{"formula": "tetragonal germanium(IV) sulfide", "sg": "I-42d, No. 122", "case": "point defect H_i (q = 0), simulation box of 30 atoms", "xc": "DFT (PBEsol)", "M_tot per cell [Bohr magnetons]": 1, "max. atomic spin moment m_s [Bohr magnetons]": 0.096}
{"formula": "Pd8Si2S", "sg": "C2/m, No. 12", "xc": "r2SCAN meta-GGA", "cell length a [Å]": 14.67, "b [Å]": 3.947, "c [Å]": 5.821, "ρ [g/cm3]": 9.706, "mean distance to the closest neighbouring atom [Å]": 2.406, "cell angle beta (conventional cell) [degrees]": 107.5}
{"formula": "CaNi4Sb2", "sg": "I4/mcm, No. 140", "xc": "DFT (PBEsol)", "lowest zone-centre optic mode frequency (negative when imaginary) [1/cm]": 85.74}
{"formula": "BeZn4S5", "sg": "I-4m2", "xc": "mBEEF", "remark": "doubtful: it includes the strain energy of another functional's geometry", "formation energy per atom [eV atom⁻¹]": -0.92}
{"formula": "Ir5CuAl4(110) slab", "sg": "P4/mmm, No. 123", "case": "slab thickness = 6.3 Å", "xc": "r2SCAN meta-GGA", "surface energy σ [J/m2]": 2.37}
{"formula": "TaMoS4", "sg": "Pmma, No. 51", "case": "freestanding sheet, 1-layer slab", "xc": "HISS+SOC", "electronic DOS in a window of about ±0.2 eV centered on the Fermi energy [states/eV per atom]": 0.248}
{"formula": "antiperovskite Cu4N", "sg": "Pm-3m", "xc": "PET-OMat-S (machine-learned potential)", "cell volume per atom [Å3/atom]": 11.4}
{"formula": "β-dibarium titanate", "case": "point defect Sb_Ti, substitution level 1/4", "xc": "HSE06 hybrid DFT", "calculated max. energy gap near E_F [eV]": 2.020, "calculated HOMO-LUMO gap [eV]": 1.686, "M_tot per cell [Bohr magnetons]": 1, "max. atomic spin moment m_s [Bohr magnetons]": 0.260}
{"formula": "In3Al5N6P2", "sg": "P3m1, No. 156", "case": "point defect Al_In (q = 0) (site 2 of 3), simulation box of 64 atoms", "xc": "HSE06 hybrid DFT", "electronic DOS in a window of about ±0.4 eV centered on the Fermi energy [states/eV per atom]": 0.042}
{"formula": "Sr2Cu2CoO2S2(100) slab", "sg": "I4/mmm, No. 139", "case": "slab thickness = 7.6 Å", "xc": "DFT-LDA", "electron work function [eV]": 4.06}
{"formula": "SrUSe2O8", "sg": "P-1, No. 2", "case": "point defect Vac_O (q = 0) (site 2 of 8), simulation box of 24 atoms", "xc": "DSH", "calculated HOMO-LUMO gap [eV]": 3.675, "M_tot per cell [Bohr magnetons]": 2, "max. atomic spin moment m_s [Bohr magnetons]": 1.994}
{"formula": "Sc3Pd2In3(10-10) slab", "sg": "P-62m, No. 189", "case": "slab thickness = 6.4 Å", "xc": "r²SCAN+rVV10+SOC", "remark": "doubtful: it includes the strain energy of another functional's geometry", "surface energy σ [J/m2]": 1.73}
{"formula": "Ca3Pt6PdB2", "sg": "C2/m, No. 12", "case": "point defect Vac_B (q = 0), 36 atoms per supercell, pure elements as reference", "xc": "r2SCAN meta-GGA", "E_form [eV]": 1.12}
{"formula": "Al5Ga3P4As4", "sg": "Cm, No. 8", "xc": "DFT (PBEsol)", "formation energy per atom [eV atom⁻¹]": -0.23}
{"formula": "Hf2Ti3Si4", "sg": "P21/c, No. 14", "xc": "DFT (PBEsol)", "electronic DOS in a window of about ±0.4 eV centered on the Fermi energy [states/eV per atom]": 0.588}
{"formula": "Mg3ZnO4", "sg": "Imm2", "case": "neutral O vacancy (site 1 of 3), 32-atom cell, from the pure elements", "xc": "rSCAN", "remark": "doubtful: it includes the strain energy of another functional's geometry", "E_form [eV]": 5.55}
{"formula": "Co2AlSi2", "sg": "P-3m1, No. 164", "case": "vanadium on the aluminum site, substitution level 1/6", "xc": "DFT (PBEsol)", "electronic DOS in a window of about ±0.4 eV centered on the Fermi energy [states/eV per atom]": 0.327}
{"formula": "Hf8B3C5", "sg": "I4/mmm", "xc": "DFT (PBEsol)", "remark": "doubtful", "excess enthalpy over a mechanical mixture of Fm-3m HfC and Fm-3m HfB [meV atom⁻¹]": 18.55}
{"formula": "Ta3InB2", "sg": "P63/mmc, No. 194", "case": "point defect Vac_Ta (q = 0) (6-fold site), simulation box of 36 atoms", "xc": "HSE06 hybrid DFT", "electronic DOS in a window of about ±0.4 eV centered on the Fermi energy [states/eV per atom]": 0.278}
{"formula": "HgO", "sg": "P3221", "case": "Al substituting for Hg, 1 in 12", "observed": "undoped HgO (Pnma): band gap 2.2 eV (at an unstated temperature)", "xc": "HSE06+D3(BJ)", "calculated max. energy gap near E_F [eV]": 1.392, "calculated HOMO-LUMO gap [eV]": 0.000}
{"formula": "Pt2Al3", "sg": "P-3m1, No. 164", "case": "point defect Hf_Al (6-fold site), substitution level 1/18", "xc": "r2SCAN meta-GGA", "cell length a [Å]": 4.254, "c [Å]": 5.195, "average distance from the dopant site to its 6 nearest neighbors [Å]": 2.665, "ΔV/V (per-atom volumes) [%]": 2.167}
{"formula": "ordered Zr0.5Ti0.5Se2", "sg": "C2/m, No. 12", "xc": "rev-vdW-DF2", "calculated VBM–CBM gap [eV]": 0.00}
{"formula": "ScPd14Au", "sg": "P4/mmm, No. 123", "case": "point defect Vac_Pd (q = 0) (site 3 of 5), 32 atoms per supercell, pure elements as reference", "xc": "DFT (PBEsol)", "E_form [eV]": 1.70}
{"formula": "LuAuIn", "sg": "P31m, No. 157", "xc": "r2SCAN meta-GGA", "cell length a [Å]": 7.675, "c [Å]": 3.844}